DFT results

[optB88-vdW] AlGaAs2 (space group Cm), (010) surface, 11.9 Å film: electron affinity (EA) = 3.83 eV
[GGA-PBE] LiNiO2 (lithium nickel dioxide) (space group I41/amd), (001)-oriented surface, 6.3 Å film: surface energy γ = 1.17 J/m²
[GGA-PBEsol] Tl3AsSe3 (space group R3m), (11-20) surface, 14.7 Å film: VBM depth below vacuum = 4.64 eV
[SevenNet-0 (machine-learned potential)] FeGeSi (space group Ima2): lowest Γ-point phonon frequency excluding acoustic modes (imaginary reported as negative) = -80.64 cm⁻¹
[GGA-PBE] AlGaNP (space group R3m), (11-20)-oriented surface, 8.7 Å film: VBM depth below vacuum = 4.65 eV
[PBE+D3(BJ)] CdSrSbF (space group P4/nmm), (100)-oriented surface, 4.4 Å film: VBM depth below vacuum = 3.59 eV
[PBE+D3(BJ)] NbBiTe4 (space group Pmn21): lattice constant a = 3.794 Å, b = 7.509 Å, c-axis lattice parameter = 12.65 Å, ρ_calc = 7.487 g/cc, mean distance to the closest neighbouring atom = 2.820 Å, ⟨dNN⟩ for Te = 2.799 Å
[PBE+D3(BJ)] tellurium-I: cell volume per atom = 32.0 Å³ per atom [measured: volume 33.94 Å³/atom (diffraction)]
[r²SCAN] ordered Sn0.5Si0.25Ge0.25 (space group Imm2) (remark: doubtful: it includes the strain energy of another functional's geometry): E_f = 0.12 eV/atom
[GGA-PBEsol] SiO2 (silicon(IV) oxide), (10-10) slab, about 7 Å thick, with Se for the outermost O: electron affinity (EA) = 4.70 eV
[PBE+D3(BJ)] In3TeSeS (space group Cm), isolated sheet, 2 layers: electron affinity (EA) = 4.45 eV
[GGA-PBEsol] Ga2InP3 (space group Imm2), (010)-oriented surface, 5.9 Å film: electron affinity (EA) = 5.19 eV
[DFT-LDA] HfTiC (space group R3m), (11-20) surface, 6.3 Å film: N(E) within ~0.2 eV of EF = 0.967 states/eV per atom
[GGA-PBEsol] Pb2Rh (space group I4/mcm), (101)-oriented surface, 6.7 Å film: work function Φ = 4.03 eV
[GGA-PBE] ordered Au2PbP1.5Sb0.5 (space group Cm): calculated bandgap energy = 0.00 eV
[DFT-LDA] α-elemental tin, (110)-oriented surface, 9.2 Å film, hydrogen-capped: surface formation energy with respect to the bulk and H2 molecules = 0.339 J/m²